| crystal | symmetry | case | method | remark | ionization potential (IP) [eV] | observed |
|---|---|---|---|---|---|---|
| cadmium sulfide (CdS) | P6$_{3}$/mmc | (11$\bar{2}$0) surface plane, 11.5 Å slab | HSE06@PBE | - | 6.82 | CdS (phase not stated): ionisation energy 7.26 eV (photothreshold) |
| Zr$_{2}$N$_{2}$ClBr | R3m | atomically thin sheet, 2-layer | PBE+D3(BJ) | doubtful | 6.58 | - |
| MoSeTe | P$\bar{3}$m1 | atomically thin sheet, 3-layer | HSE06@PBE | doubtful | 4.98 | - |
| (001)-oriented alpha-cristobalite SiO$_{2}$ surface | - | 5.2 Å slab | GGA-PBE | - | 7.63 | SiO2 (amorphous): ionisation energy 9.4 eV |
| hexagonal Na3Bi | P63/mmc | (0001) surface, 4.8 Å film | GGA-PBEsol | - | 2.78 | - |
| scandium oxide (Sc$_{2}$O$_{3}$) | R$\bar{3}$c | (10$\bar{1}$1) surface plane, 8.9 Å slab | WC | - | 5.47 | - |
| (010)-oriented SiGe surface | Cm | 7.9 Å layer with hydrogen surface passivation | LDA | - | 4.44 | - |
| Cs2PtI6 | Fm-3m | (111) surface, 6.5 Å film | HSE06@PBE | - | 6.08 | - |
| (11$\bar{2}$0)-oriented Al$_{3}$In$_{2}$P$_{4}$As surface | R3m | 8.0 Å slab | GGA-PBEsol | - | 5.51 | - |
| sodium lithium carbide (Na$_{5}$LiC$_{6}$) | Imm2 | (010) surface plane, 18.2 Å slab | HSE06@PBE | - | 5.63 | - |
| sodium hydride (NaH) | Fm$\bar{3}$m | (110) surface plane, 3.4 Å slab | GGA-PBE | - | 4.28 | - |
| GeO2 | - | (001) film, about 9 Å thick, with S for the outermost O | optB88-vdW | - | 7.05 | - |
| copper indium selenide (CuInSe$_{2}$) | R3m | (11$\bar{2}$0) surface plane, 8.2 Å slab | GGA-PBEsol | - | 4.85 | CuInSe2 (I-42d): ionisation energy 5.65 eV (single crystal, (011) face, photoelectron spectroscopy) |
| ScGaN2 | P3m1 | (11-20) surface, 10.1 Å film | r²SCAN | - | 4.46 | - |
| sodium yttrium sulfide (NaYS$_{2}$) | R$\bar{3}$m | (11$\bar{2}$0) surface plane, 5.9 Å slab | HSE06@PBE | - | 5.19 | - |
| (11$\bar{2}$0)-oriented Hg$_{2}$STe surface | R3m | 6.6 Å slab | GGA-PBEsol | - | 5.21 | - |
| (110)-oriented chalcopyrite SnZnAs$_{2}$ surface | - | 4.1 Å slab | GGA-PBEsol | - | 5.13 | - |
| (110)-oriented cubic AlN surface | F$\bar{4}$3m | 10.9 Å slab | WC | - | 5.63 | AlN (P63mc): ionisation energy 9.5 eV (air-exposed epitaxial film, unchanged after sputter and anneal, synchrotron ARUPS) |
| hexagonal GaTe | P6$_{3}$/mmc | atomically thin sheet, 2-layer | PBE+D3 | - | 4.82 | GaTe (C2/m): ionisation energy 4.95 eV |
| (010)-oriented Al$_{3}$PAs$_{2}$ surface | Cc | 11.9 Å slab | HSE06@PBE | - | 5.85 | - |
| (001)-oriented CsBSe$_{3}$ surface | P2$_{1}$/c | 8.9 Å slab | GGA-PBE | - | 4.51 | - |
| (110)-oriented NaCl-type SnSe surface | - | 12.6 Å slab | rev-vdW-DF2 | - | 4.60 | SnSe (orthorhombic (GeS-type, Pnma)): ionisation energy 4.92 eV ((100) face, XPS secondary cut-off) |
| Bi$_{2}$Te$_{2}$Se | R$\bar{3}$m | atomically thin sheet, 1-layer | r2SCAN+D3(BJ) | - | 5.58 | - |
| BiSnSbTe$_{4}$ | R3m | atomically thin sheet, 2-layer | rev-vdW-DF2 | doubtful | 4.96 | - |